{"formula": "ordered SbSe0.5S1.5", "sg": "Cm", "xc": "rVV10", "electron effective mass m* [m₀]": 0.24}
{"formula": "ordered MgS0.5Te0.5", "sg": "R3m", "xc": "r2SCAN meta-GGA", "formation energy per atom [eV/atom]": -1.30}
{"formula": "IrTi", "sg": "Cmcm", "xc": "MACE-MPA-0 (machine-learned potential)", "bulk modulus B [GPa]": 231}
{"formula": "Mn2As", "sg": "P4/nmm", "xc": "GGA-PBEsol", "density of states N(E) averaged over approximately EF ± 0.2 eV [states/eV per atom]": 0.614, "near-EF spin polarization [%]": -27.31, "maximum local spin moment [μB]": 2.874, "measured": "ordered moment 3.7 μB (Cu2Sb (C38) type, for Mn, 298 K, A site, neutron diffraction)"}
{"formula": "Al6CuTa", "sg": "P4/mmm", "xc": "PET-MAD-S 1.6 (machine-learned potential)", "average volume per atom [Å^3/atom]": 15.1}
{"formula": "CGe3PbSi3", "sg": "Amm2", "xc": "v2-sregTM", "density of states N(E) averaged over approximately EF ± 0.2 eV [states/eV per atom]": 0.256}
{"formula": "LaNi3Cu2", "sg": "P6/mmm", "xc": "PBEsol+DMFT", "maximum PM-phase persistent d-shell moment [μB]": 0.123, "largest instantaneous d-shell magnetic moment [μB]": 1.002, "quasiparticle mass renormalisation": 1.509}
{"formula": "CsRbSe", "sg": "P4/nmm", "xc": "HSE06 hybrid DFT", "calculated minimum vertical band gap [eV]": 2.663}
{"formula": "CdCuMgPbTe4", "sg": "P2/m", "xc": "r2SCAN meta-GGA", "average volume per atom [Å^3/atom]": 28.7}
{"formula": "CdCsP", "sg": "P63/mmc", "xc": "HSE06 hybrid DFT", "calculated band gap Eg [eV]": 0.98}
{"formula": "Ga5InP5Sb", "sg": "P3m1", "xc": "sX-LDA", "calculated band gap Eg [eV]": 0.25}
{"formula": "Ca2MgN2", "sg": "C2/m", "case": "(001) in-plane biaxial strain of -0.5%", "xc": "r2SCANh", "calculated minimum vertical band gap [eV]": 1.266}
{"formula": "V2W", "sg": "Fd-3m", "xc": "HSE06 hybrid DFT", "bulk modulus B [GPa]": 262}
{"formula": "Se5SiSr2", "sg": "Cm", "case": "in the Ba2SiSe5 lattice", "xc": "SevenNet-l3i5 (machine-learned potential)", "frequency of the lowest Γ-point optical mode (negative values denote imaginary frequencies) [cm^-1]": 32.71}
{"formula": "AgBaFSe", "sg": "P4/nmm", "case": "uniaxially strained by +3% along [100]", "xc": "PET-OMAD-S+D3(BJ) (machine-learned potential)", "strain energy [meV atom⁻¹]": 4.038, "uniaxial stress (tension positive) [GPa]": 2.096}
{"formula": "Mg2NiSc2", "sg": "I4/mmm", "case": "(001) in-plane biaxial strain of -1%", "xc": "DFT-LDA", "calculated band gap Eg [eV]": 0.00}
{"formula": "cubic SrTiO3", "sg": "Pm-3m", "case": "+1.12% shear strain between [110] and [001]", "xc": "PBEsol+U", "average electronic part of the relative permittivity": 5.630, "static refractive index n(0) averaged over directions": 2.373, "measured": "unstrained SrTiO3 (Pm-3m): refractive index 2.49 (average index, visible); unstrained SrTiO3 (cubic perovskite, Pm-3m): electronic permittivity 5.1 (single crystal, ellipsometry)"}
{"formula": "GaKO2", "sg": "I-42d", "xc": "mBEEF", "average volume per atom [Å^3/atom]": 15.5, "measured": "GaKO2 (Pbca): volume 15.07 Å³/atom (diffraction)"}
{"formula": "Br6CdSn", "sg": "R-3", "xc": "r2SCAN meta-GGA", "formation energy per atom [eV/atom]": -0.93}
{"formula": "GeHf2N", "sg": "P63/mmc", "case": "(0001) in-plane biaxial strain of -1.2%", "xc": "HSE06 hybrid DFT", "average volume per atom [Å^3/atom]": 15.0}
{"formula": "Au5Pd3Pt4", "sg": "Cm", "xc": "HSE12", "density of states N(E) averaged over approximately EF ± 0.4 eV [states/eV per atom]": 0.473}
{"formula": "Ca2CdNSb", "sg": "P4/mmm", "xc": "HSE12", "remark": "without LO-TO splitting", "maximum zone-center phonon frequency (no LO-TO splitting) [cm^-1]": 473}
{"formula": "In2GaAsSb2", "sg": "P-4m2", "xc": "AM05", "formation energy per atom [eV/atom]": -0.13}
{"formula": "W3S5Se", "sg": "P3m1", "xc": "GFN1-xTB (tight binding)", "remark": "doubtful: it relaxed to a cell whose proportions differ from the given one's by over 8%", "elastic stiffness c13 [GPa]": 15.07, "elastic stiffness c33 [GPa]": 76.68, "elastic stiffness c44 [GPa]": 15.81, "Poisson's ratio (Hill)": 0.233}